Relaxed structures from a DFT study of Ag on Mo's site in MoSe2 (P63/mmc)

They can include metastable forms and reference structures, such as a clean host or a free molecule. Learned potentials proposed many of the starting structures, and made any amorphous part.

A periodic cell (AgMo17Se36, charge -1, net moment 2 μB), relaxed in DD-RSH-CAM:
54
Lattice="9.916 0 0 4.958 8.5875 0 0 0 13.0926" pbc="T T T"
Se 4.998 0.9 1.528
Se 1.85 0.886 1.595
Se 8.146 0.959 1.642
Se 9.883 3.916 1.624
Se 8.297 6.689 1.594
Se 11.545 6.694 1.596
Se 3.256 3.81 1.676
Se 6.6 3.838 1.654
Se 4.956 6.704 1.658
Ag 9.939 1.506 3.266
Mo 3.461 1.835 3.266
Mo 6.469 1.913 3.283
Mo 4.94 4.785 3.275
Mo 8.224 4.862 3.277
Mo 11.515 4.869 3.279
Mo 6.714 7.577 3.276
Mo 9.928 7.644 3.275
Mo 13.146 7.605 3.27
Se 1.827 0.894 4.928
Se 8.141 0.965 4.91
Se 3.256 3.805 4.869
Se 6.598 3.844 4.904
Se 9.891 3.924 4.94
Se 4.953 6.705 4.889
Se 4.971 0.898 5.021
Se 8.299 6.687 4.957
Se 11.551 6.703 4.953
Se 3.306 1.918 8.185
Se 6.611 1.919 8.184
Se 9.917 1.918 8.18
Se 4.955 4.781 8.179
Se 8.264 4.777 8.179
Se 11.566 4.777 8.178
Se 6.609 7.639 8.183
Se 9.916 7.64 8.185
Se 13.222 7.642 8.182
Mo 1.656 0.966 9.82
Mo 4.963 0.966 9.821
Mo 8.27 0.967 9.819
Mo 3.308 3.831 9.82
Mo 6.613 3.832 9.819
Mo 9.919 3.83 9.82
Mo 4.96 6.69 9.82
Mo 8.266 6.686 9.819
Mo 11.573 6.687 9.82
Se 3.306 1.917 11.457
Se 6.613 1.919 11.455
Se 9.917 1.917 11.459
Se 4.956 4.78 11.46
Se 8.263 4.777 11.46
Se 11.567 4.777 11.461
Se 6.61 7.639 11.456
Se 9.917 7.637 11.454
Se 13.221 7.641 11.457

A periodic cell (AgMo17Se36, charge +1, net moment 2 μB), relaxed in DD-RSH-CAM:
54
Lattice="9.916 0 0 4.958 8.5875 0 0 0 13.0926" pbc="T T T"
Se 8.295 6.697 1.54
Se 1.794 0.797 1.581
Se 4.973 0.94 1.61
Se 8.257 0.945 1.644
Se 6.59 3.819 1.632
Se 9.854 4.021 1.589
Se 4.946 6.656 1.629
Se 11.556 6.705 1.603
Se 3.244 3.785 1.658
Mo 3.337 1.824 3.274
Mo 6.569 1.913 3.265
Ag 10.157 2.055 3.286
Mo 4.928 4.751 3.269
Mo 11.511 4.85 3.272
Mo 8.179 4.904 3.273
Mo 6.68 7.487 3.265
Mo 9.91 7.633 3.269
Mo 13.196 7.582 3.264
Se 4.983 0.94 4.928
Se 8.273 0.953 4.872
Se 3.248 3.787 4.885
Se 6.59 3.815 4.907
Se 4.946 6.659 4.904
Se 11.562 6.711 4.934
Se 1.796 0.798 4.957
Se 9.854 4.044 4.968
Se 8.291 6.704 5
Se 3.301 1.904 8.18
Se 6.608 1.905 8.18
Se 9.913 1.906 8.179
Se 4.95 4.766 8.18
Se 8.255 4.768 8.183
Se 11.565 4.769 8.179
Se 6.604 7.629 8.185
Se 9.915 7.634 8.184
Se 13.218 7.633 8.179
Mo 1.653 0.956 9.817
Mo 4.959 0.958 9.816
Mo 8.266 0.957 9.817
Mo 3.303 3.817 9.816
Mo 6.607 3.817 9.817
Mo 9.916 3.818 9.815
Mo 4.955 6.678 9.816
Mo 8.263 6.681 9.816
Mo 11.571 6.681 9.816
Se 8.257 4.767 11.448
Se 6.604 7.628 11.45
Se 9.916 7.632 11.449
Se 3.302 1.905 11.453
Se 6.609 1.905 11.454
Se 9.913 1.907 11.453
Se 4.949 4.766 11.452
Se 11.564 4.769 11.452
Se 13.217 7.632 11.453

A periodic cell (AgMo17Se36, charge -2, net moment 1 μB), relaxed in DD-RSH-CAM with forces of up to 0.17 eV/Å left:
54
Lattice="9.916 0 0 4.958 8.5875 0 0 0 13.0926" pbc="T T T"
Se 1.837 0.863 1.541
Se 4.954 0.929 1.597
Se 8.107 0.914 1.574
Se 9.913 3.913 1.633
Se 8.296 6.687 1.599
Se 11.551 6.691 1.603
Se 3.283 3.821 1.663
Se 6.619 3.836 1.657
Se 4.954 6.722 1.665
Ag 9.934 1.534 3.266
Mo 3.377 1.881 3.274
Mo 6.503 1.9 3.273
Mo 4.947 4.791 3.274
Mo 8.254 4.861 3.28
Mo 11.545 4.854 3.275
Mo 6.712 7.599 3.269
Mo 9.923 7.619 3.275
Mo 13.136 7.617 3.275
Se 3.283 3.82 4.886
Se 6.614 3.835 4.895
Se 9.911 3.924 4.932
Se 4.958 6.724 4.88
Se 11.553 6.688 4.946
Se 1.829 0.873 5
Se 4.954 0.928 4.952
Se 8.117 0.915 4.963
Se 8.291 6.695 4.951
Se 3.306 1.917 8.18
Se 6.61 1.918 8.181
Se 9.917 1.916 8.18
Se 4.957 4.781 8.178
Se 8.265 4.777 8.176
Se 11.566 4.777 8.175
Se 6.61 7.64 8.181
Se 9.916 7.641 8.182
Se 13.22 7.642 8.179
Mo 1.659 0.964 9.82
Mo 4.962 0.967 9.821
Mo 8.266 0.965 9.82
Mo 3.307 3.829 9.82
Mo 6.615 3.829 9.82
Mo 9.919 3.83 9.82
Mo 4.96 6.691 9.82
Mo 8.266 6.686 9.82
Mo 11.573 6.686 9.819
Se 3.306 1.917 11.461
Se 6.612 1.917 11.461
Se 9.916 1.916 11.46
Se 4.958 4.779 11.46
Se 8.265 4.776 11.463
Se 11.567 4.777 11.463
Se 6.612 7.639 11.46
Se 9.918 7.638 11.458
Se 13.22 7.641 11.46

A periodic cell (AgMo17Se36, net moment 3 μB), relaxed in DD-RSH-CAM:
54
Lattice="9.916 0 0 4.958 8.5875 0 0 0 13.0926" pbc="T T T"
Se 1.819 0.877 1.576
Se 4.977 0.917 1.577
Se 8.157 0.937 1.615
Se 9.883 3.926 1.619
Se 4.958 6.691 1.649
Se 8.291 6.695 1.597
Se 11.54 6.679 1.606
Se 3.276 3.818 1.661
Se 6.619 3.834 1.661
Ag 9.917 1.539 3.254
Mo 3.391 1.874 3.268
Mo 6.518 1.899 3.282
Mo 4.945 4.779 3.276
Mo 11.541 4.836 3.288
Mo 8.262 4.861 3.282
Mo 6.689 7.585 3.273
Mo 9.919 7.637 3.276
Mo 13.157 7.601 3.264
Se 1.787 0.888 4.935
Se 8.159 0.948 4.933
Se 3.28 3.813 4.894
Se 6.616 3.835 4.9
Se 4.953 6.697 4.893
Se 11.555 6.704 4.945
Se 4.959 0.916 4.972
Se 9.889 3.95 4.956
Se 8.289 6.701 4.956
Se 3.305 1.916 8.185
Se 6.611 1.916 8.185
Se 9.917 1.917 8.182
Se 4.957 4.78 8.182
Se 8.264 4.778 8.181
Se 11.567 4.777 8.18
Se 6.609 7.639 8.184
Se 9.916 7.639 8.186
Se 13.223 7.641 8.184
Mo 1.656 0.965 9.82
Mo 4.963 0.965 9.82
Mo 8.27 0.966 9.82
Mo 3.309 3.829 9.819
Mo 6.614 3.83 9.819
Mo 9.92 3.829 9.82
Mo 4.962 6.69 9.821
Mo 8.267 6.688 9.82
Mo 11.574 6.688 9.819
Se 3.306 1.916 11.455
Se 6.612 1.916 11.454
Se 9.917 1.917 11.457
Se 4.957 4.778 11.457
Se 8.263 4.777 11.458
Se 11.568 4.777 11.457
Se 6.611 7.639 11.455
Se 9.917 7.638 11.454
Se 13.221 7.641 11.456

A periodic cell (AgMo17Se36, atomic moments summing to 0.9 μB), relaxed in r2SCAN+rVV10:
54
Lattice="9.916 0 0 4.958 8.5875 0 0 0 13.0926" pbc="T T T"
Se 11.534 6.716 1.548
Se 1.696 0.879 1.597
Se 4.937 0.945 1.588
Se 8.23 0.856 1.62
Se 3.292 3.8 1.632
Se 6.652 3.793 1.636
Se 9.933 4.01 1.585
Se 4.971 6.639 1.609
Se 8.276 6.718 1.56
Mo 6.56 1.849 3.275
Mo 3.324 1.868 3.265
Ag 9.564 2.143 3.286
Mo 4.972 4.745 3.271
Mo 8.279 4.902 3.276
Mo 11.606 4.889 3.273
Mo 6.641 7.539 3.267
Mo 13.195 7.513 3.269
Mo 9.902 7.648 3.271
Se 1.682 0.885 4.927
Se 8.216 0.852 4.937
Se 3.292 3.795 4.907
Se 6.649 3.795 4.912
Se 4.972 6.642 4.928
Se 4.927 0.945 4.955
Se 9.932 4.025 4.973
Se 8.272 6.724 4.982
Se 11.538 6.72 4.996
Se 3.304 1.906 8.161
Se 6.612 1.904 8.161
Se 9.918 1.908 8.159
Se 4.961 4.764 8.16
Se 8.262 4.77 8.163
Se 11.572 4.769 8.163
Se 6.609 7.632 8.161
Se 9.916 7.635 8.165
Se 13.226 7.631 8.163
Mo 1.656 0.956 9.82
Mo 4.961 0.959 9.819
Mo 8.27 0.957 9.819
Mo 3.312 3.816 9.82
Mo 6.615 3.816 9.819
Mo 9.92 3.819 9.818
Mo 4.965 6.677 9.819
Mo 8.265 6.682 9.819
Mo 11.574 6.681 9.818
Se 3.304 1.905 11.48
Se 6.613 1.904 11.478
Se 9.918 1.908 11.479
Se 4.962 4.764 11.478
Se 8.262 4.769 11.475
Se 11.572 4.768 11.474
Se 6.61 7.631 11.477
Se 9.918 7.633 11.473
Se 13.226 7.63 11.474
